First-principles data

crystal, space group, functional, remark, result, measured
hexagonal Be4NiTi, "P-6m2, hexagonal", "a learned potential, which relaxed it where DFT didn't", -, V (MLIP-relaxed) 9.95 Å3/atom; E_form (relaxed and evaluated with an ML potential) -0.257 eV/atom; ΔE_hull from MLFF-only structural relaxation 42 meV per atom, -
wurtzite AlN, "P6_3mc, hexagonal", HSE06, -, formation energy per atom -1.51 eV/atom, formation enthalpy -318 kJ/mol (298.15 K)
tetragonal NiMgN, "P4_2/mmc, tetragonal", "a learned potential, at 300 K with vibrations, on a structure that the potential relaxed and DFT didn't", -, volume at room temperature from a machine-learned potential including vibrational effects 12.15 Å3/atom, -
trigonal AuPd2Te3Se3, "P31m, trigonal", r2SCAN+rVV10, -, total magnetic moment per atom 0.00 μB per atom, -
Cs3K4I, R-3m, "r2SCAN, from the Fermi surface", -, average unscreened plasma frequency 2.43 eV, -
cubic Ga4GeS4, "Pa-3, cubic", r2SCAN+rVV10, -, total magnetic moment per atom 0.00 μB per atom, -
tetragonal AlGaMg2Li4, "P-4m2, tetragonal", PBEsol, -, electrical resistivity at 300 K 9.2 μΩ·cm, -
rhombohedral CaNaF3, "R3c, rhombohedral", r2SCAN+rVV10, without LO-TO splitting, highest Γ-point phonon frequency 417 1/cm, -
PbGeO3, R-3, r2SCAN, -, electron effective mass 0.93 m₀, -
orthorhombic Cu2SiS3, "Imm2, orthorhombic", HSE06, -, formation energy per atom -0.57 eV/atom, -
rhombohedral TlI3, "R-3m, rhombohedral", "r2SCAN, of the electrons alone", -, birefringence 1.366; index of refraction (n) 2.542, -
orthorhombic Al3PS3, "Pmm2, orthorhombic", HSE06, -, calculated energy band gap 2.68 eV, -
tetragonal ordered W0.8Mo0.2, "I4/m, tetragonal", r2SCAN, -, total magnetic moment per atom 0.00 μB per atom, -
hexagonal NbLi3O4, "P6_3mc, hexagonal", r2SCAN, -, formation energy per atom -2.61 eV/atom, -
monoclinic BiI2Cl, "C2/m, monoclinic", an optimally tuned hybrid (PBE-based), -, tuned short-range exact-exchange admixture 36.8 %; second central moment of the Wannier function used in the tuning procedure 2.32 Å², -
MgCdO2, Fd-3m, "r2SCAN, averaged at 300 K", -, ⟨m_h*⟩ 2.18 m₀, -
rhombohedral Ca2AsI, "R-3m, rhombohedral", r2SCAN+rVV10, -, volume per atom 30.4 Å3/atom, volume 31.10 Å³/atom (diffraction)
LiSi6S, R-3m, r2SCAN+rVV10, -, formation energy per atom -0.34 eV/atom, -
orthorhombic Bi2Pb5O4F8, "Imm2, orthorhombic", r2SCAN+rVV10, -, total (electronic + ionic) dielectric constant 37.4, -
triclinic Tc3O8F5, "P-1, triclinic", "r2SCAN+rVV10 with independent particles and HSE06's gap, at 589 nm", -, optical birefringence at λ = 589 nm (provided ħω is below the direct bandgap) 0.356; refractive index n at 589 nm (below the direct band gap) 2.35, -
cubic Zr4BN3, "Pm-3m, cubic", r2SCAN, -, volume per atom 12.6 Å3/atom, -
AuTe2Br, Cmcm, r2SCAN+rVV10, -, "charge-current spin polarization P_j (majority spin positive) 0.0 %; r.m.s. velocity on the Fermi surface 5.26 10⁵ m/s; minimum directional plasma frequency 0.20 eV; bulk resistivity times mean free path, ρ_0λ 143.6 10⁻¹⁶ Ω m²; best-axis resistivity scaling figure of merit ρ_0 × λ 88.0 10⁻¹⁶ Ω m²; maximum plasma frequency 1.95 eV", -
rhombohedral AgLiGe2Cl6, "R3, rhombohedral", r2SCAN, -, "maximum zone-center phonon frequency without the nonanalytic correction 315 1/cm; position of the strongest Raman peak between 120 and 400 cm⁻¹ 180 1/cm; differential Raman cross-section per unit volume of the most intense peak between 120 and 400 cm⁻¹ 239.1 10⁻⁹ per cm and steradian; total Raman dS/dΩ (non-LO modes, 120–400 cm⁻¹) 913.3 10⁻⁹ per cm and steradian; integrated intensity of the strongest Raman peak between 120 and 400 cm⁻¹ relative to the whole spectrum 16 %", -
tetragonal PdLiH, "P4/mmm, tetragonal", r2SCAN, -, ρ 6.27 g cm⁻³; cohesive energy (E_coh) 3.07 eV/atom; DOS(E_F) 0.139 per eV per atom, -
hexagonal CoFeAs, "P-62m, hexagonal", r2SCAN, -, calculated energy band gap 0.00 eV, -
LiCa2NF2, Immm, HSE06, -, calculated lowest direct bandgap 3.03 eV, -
A15 GaMo3, -, r2SCAN, -, formation energy per atom -0.19 eV/atom, "formation enthalpy -66.4 kJ/mol (powder, high-temperature direct synthesis calorimetry)"
A15 Nb3Al, Pm-3n, r2SCAN, -, bulk modulus B 168 GPa, bulk modulus 177 GPa (powder)
hexagonal AuSrGe, "P-6m2, hexagonal", r2SCAN, -, ρ 7.82 g cm⁻³; formation energy ΔE_cp relative to the most competing phases -1 meV per atom; cohesive energy (E_coh) 3.78 eV/atom; DOS(E_F) 0.48 per eV per atom, -
monoclinic PbBOF3, "P2_1, monoclinic", r2SCAN, -, total magnetic moment per atom 0.00 μB per atom, -
orthorhombic SnBrF, "Pnma, orthorhombic", DD-RSH-CAM with spin-orbit coupling, -, calculated energy band gap 4.46 eV, -
orthorhombic PbCs2Se2, "Ibam, orthorhombic", r2SCAN, -, total magnetic moment per atom 0.00 μB per atom, -